1. (001)-oriented rock-salt ScN surface in Fm-3m, no. 225, 4.5-Å-thick slab: SevenNet-l3i5 (machine-learned potential) surface energy σ 1.0 J/m2
2. ThCr2Si2-type Co2ScSi2, Ni_Co, 1 out of 10: PBEsol cell length a 3.725 angstrom, unit-cell edge length c 9.563 angstrom, avg. dopant–NN distance (4 neighbors) 2.249 angstrom, change in average atomic volume 0.108 %
3. (001)-oriented Mo2W surface in I4/mmm, no. 139, 4.7-Å-thick slab: PBE work function 4.0 eV
4. (010)-oriented ordered Sn0.5Si0.5O2 surface in Cmmm, no. 65, 6.5-Å-thick slab: PBEsol (remark: doubtful: it includes the strain energy of another functional's geometry) surface energy σ 1.1 J/m2
5. (010)-oriented Ta2O5 surface in Cmmm, no. 65, 19.7-Å-thick slab: HSE06@PBE conduction band minimum below the vacuum level 4.0 eV; vs measured: Ta2O5 (phase not stated): electron affinity 3.3 eV
6. (11-20)-oriented hexagonal WSi2 surface in P6422, no. 181, 10.0-Å-thick slab: r2SCAN work function 4.6 eV; vs measured: WSi2 (I4/mmm): work function 4.62 eV
7. Ti2N2O in Cmc21, no. 36: MACE-MPA-0 (machine-learned potential) B0 70 GPa
8. TlSe-type InTlTe2: PBE cell volume per atom 35 A^3/atom; vs measured: volume 32.38 Å³/atom (diffraction)
9. gupeiite (Fe3Si): PBE D(E) averaged from about 0.2 eV below to about 0.2 eV above EF 0.756 states/eV per atom, average band velocity magnitude at EF 2.565 10⁵ m/s, DOS spin polarization near EF -8.56 %, largest on-site spin moment 2.525 μB; vs measured: ordered moment 1.35 μB (DO3 ordered, for Fe, polarized neutron diffraction)
10. ordered FeTe0.25S1.75 in R3, no. 146: PET-OMat-S (machine-learned potential) Hill shear modulus 118.6 GPa, VRH Young's modulus 281.7 GPa, frequency of the highest optical mode at Γ in the computed cell 438.3 cm^-1, E_mix (ref. FeTe2 and FeS2, both Pa-3) 79.68 meV atom⁻¹, Hill-averaged Poisson ratio 0.187, polycrystalline longitudinal sound velocity 7.378 km s⁻¹
11. ZrNiSi2 in Pmn21, (100) surface, 7.7 Å film: PBE (remark: doubtful: it includes the strain energy of another functional's geometry) surface energy σ 1.4 J/m2
12. (311)-oriented SrH2 surface in Fm-3m, no. 225, 10.6-Å-thick slab: PBE distance between the top and bottom atomic planes of the slab 9.592 angstrom, minimum atomic pair distance r_min 2.305 angstrom
13. ReMoS2Te2 in Imm2, no. 44, V_Te^0 (next to 2 Mo and 1 Re), vs. pure elements, 24 atoms/cell: PET-MAD-S 1.6 (machine-learned potential) defect formation enthalpy ΔHf 2.0 eV
14. TiP in P63/mmc, (11-20) surface, 6.9 Å film: PBEsol D(E) averaged from about 0.2 eV below to about 0.2 eV above EF 0.674 states/eV per atom
15. 3R-GaSe, Ga_Se^0 (site 2 of 2), 28-atom supercell, Ga-rich conditions: PBE+D3(BJ) defect formation enthalpy ΔHf 2.0 eV
16. CaC2-type LaC2, O_i^0, 24-atom supercell, C-rich conditions: PBEsol defect formation enthalpy ΔHf -2.7 eV
17. LaRhO3 in Pnma: r2SCAN calculated smallest valence-to-conduction band gap at the same k-point 0.844 eV; vs measured: band gap 1.35 eV
18. PbSiGe2 in P-4m2, no. 115, Bi_Ge, 1 out of 16: r2SCAN (remark: doubtful: it includes the strain energy of another functional's geometry) substitution energy E_sub 0.8 eV
19. IrRuSi4 in P4/mmm, no. 123: PBE D(E) averaged from about 0.4 eV below to about 0.4 eV above EF 0.538 states/eV per atom
20. NiCo2Si6 in P-3m1, no. 164, V_Si^0 (next to 4 Co), vs. pure elements, 36 atoms/cell: PET-OMat-S (machine-learned potential) defect formation enthalpy ΔHf 2.2 eV
21. ordered WSe1.75Te0.25 in Pm, no. 6: revPBE (remark: doubtful: it includes the strain energy of another functional's geometry) E_f -0.4 eV/atom
22. (110)-oriented B1 LiCl surface, 9.0-Å-thick slab: rSCAN ionisation energy 7.0 eV
23. GeSi3 in Imm2: revPBE cell volume per atom 22 A^3/atom
24. (10-10)-oriented ordered Ta0.5Nb0.5C surface in R-3m, no. 166, 5.5-Å-thick slab: PET-OMAD-S (machine-learned potential) surface energy σ 3.6 J/m2